Computed values

r2SCAN+rVV10 predicts that BaBiNiO₆ (P312) (on the lattice of BaPtBiO6) has a net moment of 0.11 μB per atom. PBEsol gives N₄NbV₂Zr (P4/mmm) (remark: not the ground state) a density of states within about 0.2 eV of the Fermi level of 0.737 states/eV per atom, a spin polarisation near the Fermi level of 17.91 %, a shear modulus (Hill average) of 154.4 GPa, a Young's modulus (Hill average) of 391.3 GPa, an elastic constant C11 of 491.3 GPa and an elastic constant C12 of 249.3 GPa. r2SCAN gives ordered In₀.₅Al₀.₅N (P3m1) (at 2.5 GPa) a volume of 12.7 Å³ per atom. PET-MAD-S 1.6 (machine-learned potential) gives CoCr₂ (Fd3̄m) (-1% biaxial strain in the (111) plane) (remark: without LO-TO splitting) a top optical phonon of 422 cm⁻¹. r2SCAN gives C₂NbV (P6̄m2) (on the lattice of TaNbC2) a lowest optical phonon at the zone centre (negative if imaginary) of 237.5 cm⁻¹, a resistivity from phonons at 300 K (in the basal plane) of 52.95 μΩ cm, a resistivity from phonons at 300 K (along c) of 24.29 μΩ cm, an electron-phonon coupling constant λ of 1.153 and an electrons' mean free path at 300 K of 2.820 nm. PBEsol predicts that AsLiSSe (Pm) has a computed smallest direct gap of 0.365 eV. r2SCAN+rVV10 predicts that M-type LuO₄Ta (C2/c) (-0.5% uniaxial strain along [001]) has a computed band gap of 4.59 eV. GFN1-xTB (tight binding) predicts that Cu₈Ni (I4/mmm) (remark: without LO-TO splitting) has a top optical phonon of 144 cm⁻¹. PBEsol predicts that Ir₂MoTi₃ (Cmmm) (+1% biaxial strain in the (001) plane, other dimensions held) has a density of states within about 0.2 eV of the Fermi level of 0.428 states/eV per atom, an energy relative to the unstrained cell of 4.729 meV/atom and a mean in-plane stress, positive in tension of 5.124 GPa. rVV10 gives SbSeCl (C2/m) a volume of 28.0 Å³ per atom. PBEsol predicts that N₄Zr₃ (C2/m) (remark: doubtful) has a static permittivity of 47.9. Measurements on N4Zr3 (amorphous) find a static permittivity of 36 (film, grown by atomic layer deposition). HSE06 gives NaHg2AlS4 (I-42m) an energy of formation of -0.80 eV per atom. PBEsol gives Zn₅Zr (Cmmm) an elastic Debye temperature of 359.1 K. r2SCAN gives H₂HfTe (R3m) a mean electron mass of 0.29 electron masses. DD-PBE0 gives BrHIY (P6₃mc) (at 1 GPa) a computed smallest direct gap of 4.590 eV. HSE06 predicts that AgAs₂Sc₃Se₂ (P4̄m2) has a computed band gap of 1.94 eV. r2SCAN+rVV10 gives HfTiSe4 (C2/c) a highest zone-centre vibration of the computed cell of 272.9 cm⁻¹. r2SCAN gives H₂La₂SeTe (P6̄m2) an energy of formation of -1.61 eV per atom. HISS gives AlPO4 (P21) (+1.2% biaxial strain in the (001) plane) a volume of 16.4 Å³ per atom. Measurements on unstrained AlPO4 (P3121) find a volume of 12.86 Å³/atom (diffraction). HSE06+D3(BJ) predicts that GeSe₂ (R3̄m) (on the lattice of HfSe2) has a lowest optical phonon at the zone centre (negative if imaginary) of 96.48 cm⁻¹. PBEsol+DMFT predicts that marcasite FeS₂ (Pnnm) (at 8 GPa) has a largest lasting moment of a d shell in the paramagnet of 0.000 μB and a largest instantaneous moment of a d shell of 1.408 μB. PBEsol+DMFT gives AgF₆Rb₂Rh (Fm3̄m) a largest lasting moment of a d shell in the paramagnet of 0.017 μB and a largest instantaneous moment of a d shell of 0.824 μB. r2SCAN+D3(BJ) predicts that Bi₃SbTe₆ (Pm) has a mean distance from Sb to its 6 nearest neighbours of 3.101 Å and a mean distance from Bi to its 6 nearest neighbours of 3.151 Å. PET-MAD-S 1.6 (machine-learned potential) gives Cd₂MgSSe₂ (P3m1) an energy of formation of -0.96 eV per atom. r2SCAN+rVV10 predicts that Ba₂O₆TaTi (Fm3̄m) has a volume of 13.2 Å³ per atom. PET-OMat-S (machine-learned potential) predicts that Sc4ZrRh (P4/mmm) has an energy of formation of -0.30 eV per atom. PBEsol predicts that SrO3 (Aea2) (at 15 GPa) has a volume of 11.8 Å³ per atom. r2SCAN+rVV10+SOC predicts that C40 Si₂W (remark: doubtful: the gap is so narrow that the bands may be crossed or inverted) has a computed smallest direct gap of 0.802 eV. PBEsol predicts that CuO (P4₂/mmc) (-1.6% uniaxial strain along [100]) has a density of states within about 0.2 eV of the Fermi level of 0.561 states/eV per atom, a mean Fermi velocity of 2.960 10⁵ m/s, an energy relative to the unstrained cell of 1.565 meV/atom and a uniaxial stress, positive in tension of -2.591 GPa. HSE06 predicts that ordered Zr₂.₅Ti₀.₅Sn (I4/mmm) has a density of states within about 0.4 eV of the Fermi level of 0.912 states/eV per atom. MACE-MPA-0 (machine-learned potential) predicts that P₃PdSi₂ (Imm2) has an energy of formation of -0.28 eV per atom. PBEsol0+SOC predicts that Cd₂CsP₂Rb (P4mm) (+0.8% biaxial strain in the (001) plane) has a computed band gap of 1.71 eV.